Calculated properties

Task: estimate the hybrid DFT (HSE06) result for Zn5Te4S in Imm2, #44.
Answer: theoretical band-gap energy 2.0 eV

Q: What does DFT (PBEsol) give for Ti2GaN MAX phase?
A: The volume per atom is 13 Å^3/atom.

Task: estimate the Meep, on r2SCAN with the gap of HSE06 result for galena (PbS) in Fm-3m.
Answer: WGP ER (λ = 365 nm) 50.5 dB and wire-grid transmission for the passed polarisation at 365 nm 55 %

Q: What does DFT (r2SCAN) give for ScZrN2 in P4/nmm, #129 (spin-orbit: if heavy)?
A: The intrinsic (phonon-limited) resistivity along the easy transport direction at 300 K is 14.43 micro-ohm cm, the ρ_max/ρ_min over crystal directions is 1.82, the phonon contribution to the resistivity at 77 K from Ziman's formula with the r2SCAN functional and any spin-orbit coupling (SOC) correction is 1.14 micro-ohm cm, the r2SCAN phonon-limited temperature coefficient of resistivity α at 300 K with any correction for spin-orbit coupling is 0.459 % per K, the electron Drude lifetime τD at T = 300 K from r2SCAN, with spin–orbit correction if any is 8.3 fs and the ħω_p (r2SCAN, incl. any SOC correction) is 5.89 eV.

Q: What does DFT (r2SCAN) give for a (016)-oriented surface of ScVCoB6 in P2/m, #10 (nonmagnetic calculation)?
A: The surface energy σ is 2.3 J m-2.

Task: estimate the AMSET without the carriers' screening of phonons (r2SCAN's bands fitted to HSE06's, with spin-orbit coupling) result for PbSn3Se4 in P21/m, #11.
Answer: relative contribution of polar optical phonons to electron scattering in the pure crystal at 900 K 86 %, AMSET n-type PF_best/PF_worst at 900 K and the optimal doping for the best axis 3.0, AMSET-calculated best-axis power factor (PF) at 900 K, maximized over electron concentration 38.9 μW/(cm K²), σ (AMSET, ne = 10¹⁹ cm⁻³, T = 900 K) 23 S/cm and electron mobility at n = 10¹⁹ cm⁻³ and 900 K (AMSET) 14 cm²/Vs

Q: What does r2SCAN's bands fitted to HSE06's (with spin-orbit coupling) give for Ag2GaAlTe4 in I-42m, #121 (temperature: 600, bands: hse06, carriers: electrons, doping: 19)?
A: The E_CBM − E_VBM of the bands used (HSE06+SOC) is 0.75 eV.

Task: estimate the DFT (r2SCAN) result for the (01-18) surface of Gd2ZnAs2O in R-3m.
Answer: surface energy σ 0.7 J m-2

Q: What does Boltzmann equation in r2SCAN give for Y2CF2 in P63mc, #186 (temperature: 300)?
A: The average lattice thermal conductivity at 300 K from the Boltzmann transport equation with r2SCAN is 5.64 W m-1 K-1, the mode-averaged phonon linewidth normalized by frequency at 300 K with the r2SCAN meta-GGA is 2.2 % and the wave-like tunneling fraction of the lattice thermal conductivity at 300 K from the Boltzmann transport equation with r2SCAN is 13.67 %.

Q: What does DFT (r2SCAN) give for Ti2Nb3Co4CuGe5 in I-4m2, #119?
A: The net magnetization is 0.0 μB/atom.

Task: estimate the DFT (r2SCAN) result for Sr3AgHBrF3 in Pmmn, #59.
Answer: net magnetization 0.0 μB/atom

Task: estimate the r2SCAN+rVV10 result for a (21-1)-oriented surface of RbVCl6 in C2/c, #15.
Answer: surface energy σ 0.2 J m-2

Q: What does r2SCAN, from the optical spectrum give for Ca3Pt2Ga2 in Pbcm, #57?
A: The free-carrier plasma frequency ωp is 2.19 eV.

Q: What does r2SCAN+rVV10 give for YWB4 in Pbam, #55?
A: The volume per atom is 11 Å^3/atom.

Q: What does DFT (r2SCAN) give for zircon-type hafnium orthosilicate?
A: The degree of cancellation of the positive thermal expansivity contribution by negative-γ phonon modes at T = 300 K (r2SCAN meta-GGA) is 15 % and the orientationally averaged coefficient of linear thermal expansion αL at 300 K from fully quasiharmonic r²SCAN calculations is 2.8 10⁻⁶/K.
Measurements on it find a linear thermal expansion coefficient of 3.6 10⁻⁶/K (298 to 1573 K, XRD).

Q: What does the bands' velocities (r2SCAN, with PBEsol's spin-orbit correction) give for Th3PaC4 in C2/m, #12 (spin-orbit: if heavy)?
A: The ħω_p (r2SCAN, incl. any SOC correction) is 3.04 eV.

Task: estimate the r2SCAN, for the best-conducting or the mean polarisation result for Sc2Ta2C3N in I4/mmm (remark: above a zero of ε1 at 1.32 eV that is too damped to count).
Answer: energy of the first plasmon for the polarisation of highest conductivity or averaged over polarisations 16.32 eV

Task: estimate the DD-r2SCANH result for dimagnesium silicate in Cmc21, #36.
Answer: bandgap difference (lowest direct − fundamental, DD-r2SCANH) 0.00 eV

Q: What does hybrid DFT (HSE06) give for NaSrHgBi in Amm2, #38?
A: The theoretical band-gap energy is 0.0 eV.

Task: estimate the DFT (r2SCAN) result for SnAs3 in Pnnm, #58.
Answer: G-modulus 16 GPa and modulus of elasticity 40 GPa

Q: What does r2SCAN+U give for Cu5ZnPt2O8 in Immm, #71?
A: The G-modulus is 33 GPa and the modulus of elasticity is 93 GPa.

Q: What does r2SCAN, of the electrons alone, at long wavelengths give for ZnIn2GeN4 in I-42m, #121?
A: The optical birefringence is 0.005 and the refraction index is 2.649.

Task: estimate the DFT (r2SCAN) result for LiIn2 in Immm, #71.
Answer: bulk modulus B 39 GPa

Q: What does DFT (r2SCAN) give for a (111)-oriented surface of Ba2OsH6 in Fm-3m, #225?
A: The valence band maximum below the vacuum level is 2.6 eV.